Calculated properties

formula, symmetry, system, method, remark, result, experiment
ordered Ga0.2Al0.8Sb, "I-4, No. 82", -, MACE-MPA-0 (machine-learned potential), -, lowest optical phonon at the zone centre (negative if imaginary) 75.69 cm⁻¹, -
CuF3, C2/m, -, HSE06+D3(BJ), -, calculated band gap 3.65 eV, -
ordered Mg0.5Zn0.5S, "R-3m, No. 166", -, PET-OMAD-S (machine-learned potential), -, formation energy -0.87 eV per atom, -
scheelite-type BaWO4, "I41/a, No. 88", (001)-plane biaxial strain: +1%, DD-r2SCANH, -, calculated band gap 7.92 eV, -
MgPb3SnS5, "R3m, No. 160", uniaxially strained by -2.4% along [0001], LDA, -, "energy relative to the unstrained cell 2.704 meV/atom; uniaxial stress, positive in tension -1.557 GPa", -
Cs4KNaAt6, "C2/m, No. 12", -, PET-MAD-S 1.6 (machine-learned potential), doubtful: it relaxed to a cell whose proportions differ from the given one's by over 8%, volume 56.0 Å³ per atom, -
ordered Si1.5Ge1.5N4, "R-3m, No. 166", -, PBEsol, -, volume 9.1 Å³ per atom, -
ordered Ta2W0.5Mo0.5Cu, "Amm2, No. 38", -, HSE06, -, calculated band gap 0.00 eV, -
ordered Mg0.25Cd0.25Zn0.5S, "P-42m, No. 111", (001)-plane biaxial strain: -1%, HSE06, -, lattice constant a 5.520 Å; lattice constant c 5.715 Å; density 3.774 g/cm³; mean distance to the nearest neighbour 2.391 Å; shortest distance from Cd to its first shell of neighbours 2.519 Å; longest distance from Cd to its first shell of neighbours 2.519 Å, -
Na2CdSiS2Se2, "Fmm2, No. 42", -, PET-OMAD-S (machine-learned potential), -, lowest optical phonon at the zone centre (negative if imaginary) 44.37 cm⁻¹, -
In5AlSb6, "P-4m2, No. 115", -, r²SCAN, doubtful, lattice thermal conductivity along the c axis at 300 K 8.407 W/(m K), -
IrSnSe4, "P-1, No. 2", -, HISS, -, density of states within about 0.4 eV of the Fermi level 0.433 states/eV per atom, -
ordered LiBS0.5TeSe0.5, "C2, No. 5", -, PET-MAD-S 1.6 (machine-learned potential), -, shear modulus (Hill average) 27.68 GPa; Young's modulus (Hill average) 69.51 GPa; Poisson's ratio (Hill average) 0.256; longitudinal speed of sound in a polycrystal 4.432 km/s; transverse speed of sound in a polycrystal 2.539 km/s; elastic Debye temperature 312.4 K, -
BaHfS3, "R-3c, No. 167", -, SOGGA11-X, -, calculated band gap 3.63 eV, -
Zn5Cu4, I4/mmm, at 16 GPa, HSE06, -, lowest optical phonon at the zone centre (negative if imaginary) 112.2 cm⁻¹, -
Sc2AlN3, "P-3m1, No. 164", (0001)-plane biaxial strain: -0.5%, PBEsol, -, "energy relative to the unstrained cell 0.901 meV/atom; mean in-plane stress, positive in tension -2.750 GPa", -
Sr2CuO3, "Immm, No. 71", "uniaxially strained by +2% along [001], zero transverse strain", PET-MAD-S 1.6 (machine-learned potential), -, "energy relative to the unstrained cell 3.572 meV/atom; uniaxial stress, positive in tension 3.804 GPa", -
cubic CaZrF6, -, -, MACE-MPA-0 (machine-learned potential), -, volume 20.2 Å³ per atom, -
Ti4Pt4Pb3Si, Pmm2, -, PBEsol, -, hole mass (harmonic mean over directions) 0.689 m_e; shear modulus (Hill average) 52.52 GPa; Young's modulus (Hill average) 140.4 GPa; Poisson's ratio (Hill average) 0.336; longitudinal speed of sound in a polycrystal 4.295 km/s, -
GaAs, "C2/m, No. 12", -, r²SCAN, -, lattice constant a 6.945 Å; lattice constant b 4.009 Å; lattice constant c 7.025 Å; density 5.202 g/cm³; mean distance to the nearest neighbour 2.454 Å; mean distance from As to its 4 nearest neighbours 2.464 Å, "GaAs (zincblende, F-43m): density = 5.316 g/cm³ (300 K)"
Ca2HgI4, "R-3m, No. 166", -, r2SCAN+rVV10, -, hole mass (harmonic mean over directions) 4.723 m_e, -
VHfMoC3, P-3m1, -, PET-OMAD-S (machine-learned potential), -, elastic constant C44 191.4 GPa; Poisson's ratio (Hill average) 0.260; longitudinal speed of sound in a polycrystal 7.164 km/s; transverse speed of sound in a polycrystal 4.081 km/s; elastic Debye temperature 620.8 K, -
Y2RuNi, "P4/mmm, No. 123", -, r²SCAN, -, resistivity from phonons at 300 K (in the basal plane) 12.03 μΩ cm; resistivity from phonons at 300 K (along c) 5.436 μΩ cm; electron-phonon coupling constant λ 0.113; electrons' mean free path at 300 K 23.58 nm, -
ordered MgSe0.125Te0.875, "P3m1, No. 156", -, PET-OMat-S (machine-learned potential), without LO-TO splitting, highest zone-center phonon 290 cm⁻¹, -
Sr2Ir, Fm-3m, -, PBEsol, -, volume 30.2 Å³ per atom, -
Ga2SeTe2, Cc, -1% biaxial strain in the (010) plane, GW (G₀W₀@r2SCAN), -, calculated band gap 2.14 eV, "unstrained Ga2SeTe2 (defect zincblende with ordered vacancy planes, F-43m): band gap = 1.22 eV (optical transmission and reflectance)"
AgZnPO4, "I-4, No. 82", (001)-plane biaxial strain: +0.8%, PBEsol, -, lowest optical phonon at the zone centre (negative if imaginary) 68.69 cm⁻¹; mean electronic relative permittivity 3.158; long-wavelength refractive index (mean over directions) 1.777; birefringence (extraordinary less ordinary index) -0.018, -
SrZn2Ga3, "P6/mmm, No. 191", -, r²SCAN, -, "resistivity times mean free path, ρλ (along c) 10.68 10⁻¹⁶ Ω m²", -
CaClI, "P3m1, No. 156", -, r2SCAN+rVV10, -, calculated band gap 4.27 eV, -
Sc2CoIn, P4/mmm, -, r²SCAN, -, lowest optical phonon at the zone centre (negative if imaginary) 121.4 cm⁻¹, -
CdCo3O4, R-3m, -, PBEsol, not the ground state, formation energy -0.62 eV per atom, -
MoO2I2, "C2/c, No. 15", -, rVV10, -, density of states within about 0.2 eV of the Fermi level 0.208 states/eV per atom, -